{"compound": "orthorhombic MgGeN₂", "space_group": "Pna2₁", "method": "r2SCAN", "calculated smallest direct band-gap energy Eg,dir [eV]": 3.28, "experimental value": "MgGeN2 (Pna21): band gap 4.28 eV (film, optical transmittance)"}
{"compound": "NaSbF₄", "space_group": "Cmm2", "method": "DD-r²SCANH with spin-orbit coupling", "calculated band-gap energy [eV]": 7.12}
{"compound": "Al2O3: α-Al2O3 with 1 C and 2 H added, structure 7a425d", "method": "PBEsol", "relative energy (starting structure = 0) [eV]": -6.99}
{"compound": "Zr₃Si₅/Si interface with 2/3 ML Ga in plane 1 and a doping concentration of 2.5 × 10²⁰ cm⁻³", "method": "LDA", "electron injection barrier [eV]": 0.201, "work of separation [J m⁻²]": 2.95, "penetration of EF into the bands of the slab [eV]": 0.00, "log10 of the p-type contact resistance-area product [Ω cm²]": -8.78}
{"compound": "Sr4AsCl5", "space_group": "Immm", "method": "r²SCAN+rVV10", "cell volume per atom [Å³/atom]": 30.4}
{"compound": "AgPaTe₃", "space_group": "Cmcm", "method": "r²SCANh", "calculated band-gap energy [eV]": 0.30}
{"compound": "niobium-doped WSe₂ with a dopant concentration of 10^17.1 cm⁻³, annealed at 425 °C after growth at 1000 °C, an anion share of 0.3 and a hydrogen partial pressure of 10^−3.5 bar", "method": "r²SCAN", "log10 p (cm^-3)": 17.02, "dopant chemical potential relative to saturation [eV]": -1.55}
{"compound": "Mg₄Rh₄Ir₄Si₈H", "space_group": "Fmm2", "system": "NSP calculation", "method": "r2SCAN", "crystallographic density Dx [g/cc]": 7.93, "E_coh [eV/atom]": 5.27, "Fermi-level density of states [per eV per atom]": 0.251}
{"compound": "(001)-oriented ThSiTe surface", "space_group": "I4/mmm", "method": "r²SCAN+rVV10", "WF [eV]": 5.10}
{"compound": "ClV (q = +1) with three back-site Sn atoms in zinc-blende SiC under applied strain components of +0.4%, −2% and −2%", "method": "PBE (216 sites)", "fine-structure parameter D [MHz]": 891.0, "non-axial zero-field splitting parameter E [MHz]": 42.7, "a_iso(¹³C) at C1 [MHz]": 58.7, "¹³C dipolar hyperfine coupling b at C1 [MHz]": 18.8}
{"compound": "Ba₃Ca₃IrPt₂", "space_group": "P6̄2m", "method": "r2SCAN", "cell volume per atom [Å³/atom]": 29.7}
{"compound": "ZrPtGe", "space_group": "F4̄3m", "system": "temperature: 1200", "method": "PET-MAD, by classical dynamics at 300 K", "linear CTE at 300 K (MD, universal potential) [ppm/°C]": 9.1}
{"compound": "(001)-oriented AuThN surface", "space_group": "P4/nmm", "method": "r²SCAN+rVV10", "IP [eV]": 5.03}
{"compound": "Bi₂CdO₆", "space_group": "P3̄1m", "method": "r²SCAN+rVV10", "magnetization M [Bohr magnetons per atom]": 0.00}
{"compound": "CaMg2F6", "space_group": "P-31m", "method": "r2SCAN", "cell volume per atom [Å³/atom]": 12.4}
{"compound": "Cu₃Ta₇O₁₉", "space_group": "P6₃/m", "method": "r2SCAN", "magnetization M [Bohr magnetons per atom]": 0.00}